Computed values

With DFT-PBEsol, we obtain for cubic BaSrCuSb in F4̄3m, #216 a volume of 31.2 Å³ per atom. As measured, LiO (P63/mmc) has a volume of 8.47 Å³/atom (diffraction). With PET-MAD-S 1.6 (machine-learned potential), we obtain for hexagonal lithium peroxide in P6̄m2, #187 a volume of 8.1 Å³ per atom. With PET-OMat-S (machine-learned potential), we obtain for Ga4As3N in Pm-3m a volume of 17.5 Å³ per atom. With DFT (r2SCAN), we obtain for Mn2AgAl3 in P4/mmm a volume of 14.3 Å³ per atom. With MS0, we obtain for triclinic Y₂Ag₂S₂TeSe in P1, #1 a volume of 24.5 Å³ per atom. With MACE-MPA-0+D3(BJ) (machine-learned potential), we obtain for AgS2TaO7 in Cmcm a volume of 14.4 Å³ per atom. Calculations on IrRh3Al12 in Imm2 with DFT-PBEsol yield a volume of 15.2 Å³ per atom. With DFT (r2SCAN), we obtain for hexagonal Zr₃Ir₂AuAl₃ in P6̄2m, #189 a volume of 17.7 Å³ per atom. With DFT-PBEsol, we obtain for hexagonal lithium borocarbide in P6̄m2, #187 a volume of 7.6 Å³ per atom. Calculations on monoclinic TaSeS in Pm, #6 with r2SCAN+D3(BJ) yield a volume of 20.6 Å³ per atom. Calculations on Hf4SbAsP2 in P-6m2 with DFT (r2SCAN) yield a volume of 19.6 Å³ per atom. Calculations on monoclinic BaCuCoF₆ in C2, #5 with DFT-PBEsol yield a volume of 15.4 Å³ per atom.